DFT-LDA run on Sr2InBiO6 [C2/m] finished: volume = 14.0 Å³ per atom
DFT-LDA run on Nb2MoCo [P4/mmm], +3.6% uniaxial strain along [001] finished: net magnetic moment = 0.00 μB per atom
HISS run on Sr2WCO6 [P-1] (remark: doubtful) finished: mean electron effective mass = 0.42 electron masses
HSE run on cuprous nitride [P6₃22, no. 182], with the lattice vectors of Ni₃N finished: theoretical band gap = 0.00 eV [observed: unstrained Cu3N (phase not stated): optical gap = 1.48 eV (powder, direct gap, Cu second phase present)]
HISS+SOC run on Ag₂CdSiS₂Te₂ [Fmm2, no. 42] finished: highest zone-centre vibration of the computed cell = 488.2 cm⁻¹
GGA-PBEsol run on brookite (titania), uniaxial strain ε = -0.8% along [001] (remark: without LO-TO splitting) finished: highest zone-center phonon frequency = 849 cm⁻¹ [observed: unstrained TiO2 (rutile, P42/mnm): highest zone-centre phonon = 826 cm⁻¹ (single crystal, B2g mode)]
HSE06+D3(BJ) run on VZnBr4 [C2/m], on the lattice of VCdBr4 (remark: without LO-TO splitting) finished: highest zone-center phonon frequency = 237 cm⁻¹
MS2 run on silver indium telluride [P4̄m2, no. 115] (remark: doubtful: the gap is so narrow that the bands may be crossed or inverted) finished: theoretical smallest direct gap = 0.078 eV [observed: AgInTe2 (I-42d): smallest direct gap = 1.12 eV (300 K, absorption)]
r2SCAN+rVV10 run on Pb₃SnS₄ [Amm2, no. 38] (remark: without LO-TO splitting) finished: highest zone-center phonon frequency = 265 cm⁻¹
GGA-PBEsol run on lithia [Fm3̄m, no. 225], uniaxial strain ε = +4.5% along [111] finished: volume = 8.2 Å³ per atom [observed: unstrained Li2O (Fm-3m): volume = 8.23 Å³/atom (diffraction)]
HSE run on Sr₂Bi₂O₇ [Imma, no. 74], (010) plane strained biaxially by +1% (remark: without LO-TO splitting) finished: highest zone-center phonon frequency = 699 cm⁻¹
DFT-LDA run on FrGaTe2 [P63/mmc] (remark: without LO-TO splitting) finished: highest zone-center phonon frequency = 179 cm⁻¹
PET-OMat-S+D3(BJ) (machine-learned potential) run on GaScIn₂N₄ [C2/m, no. 12] finished: volume = 11.6 Å³ per atom
DFT-LDA run on InGe2NbO8 [I-4m2] finished: theoretical band gap = 3.09 eV
GGA-PBEsol run on Zr₃Te [Pm3̄n, no. 223] finished: formation energy = -0.44 eV per atom
GGA-PBEsol run on 3C-silicon carbide [F4̄3m, no. 216], (111) plane strained biaxially by +3% (remark: without LO-TO splitting) finished: highest zone-center phonon frequency = 772 cm⁻¹ [observed: unstrained SiC (3C (zinc blende), F-43m): highest zone-centre phonon = 797.5 cm⁻¹ (292 K, FTIR reflectance)]
PET-OMAD-S (machine-learned potential) run on Al7P3Bi2Sb2 [R3m] finished: shear modulus (Hill average) = 26.79 GPa, Young's modulus (Hill average) = 69.60 GPa, elastic constant C11 = 94.19 GPa, elastic constant C12 = 39.22 GPa, elastic constant C13 = 35.14 GPa, elastic constant C33 = 113.3 GPa
optB88-vdW run on nickel diantimonide [Fm3̄m, no. 225] finished: lowest optical phonon at the zone centre (negative if imaginary) = 113.6 cm⁻¹
r2SCAN+SOC run on Ir₃Ga₂B [Pmm2, no. 25] finished: density of states within about 0.2 eV of the Fermi level = 0.275 states/eV per atom
r2SCAN+D3(BJ)-ATM run on RbCdBiI6 [P312], at 3 GPa finished: mean electronic relative permittivity = 4.762, long-wavelength refractive index (mean over directions) = 2.182, birefringence (extraordinary less ordinary index) = -0.138
DFT-LDA run on B1 strontia, uniaxial strain ε = -2.4% along [111] finished: lowest optical phonon at the zone centre (negative if imaginary) = 220.4 cm⁻¹, mean electronic relative permittivity = 3.882, long-wavelength refractive index (mean over directions) = 1.970, birefringence (extraordinary less ordinary index) = -0.010 [observed: unstrained SrO (Fm-3m): refractive index = 1.87 (average index); unstrained SrO (rock salt, Fm-3m): electronic permittivity = 3.3]
rVV10 run on Ta₅Pd [Cmmm, no. 65] finished: density of states within about 0.4 eV of the Fermi level = 0.914 states/eV per atom
BEEF-vdW run on Hf₅Co [P4/mmm, no. 123] finished: volume = 20.1 Å³ per atom
r²SCAN run on NaLi₂YP₂ [P3̄m1, no. 164], with the lattice vectors of NaLi₂AcP₂ finished: mean distance to the nearest neighbour = 2.723 Å, mean distance from the Y site to its 6 nearest neighbours = 3.017 Å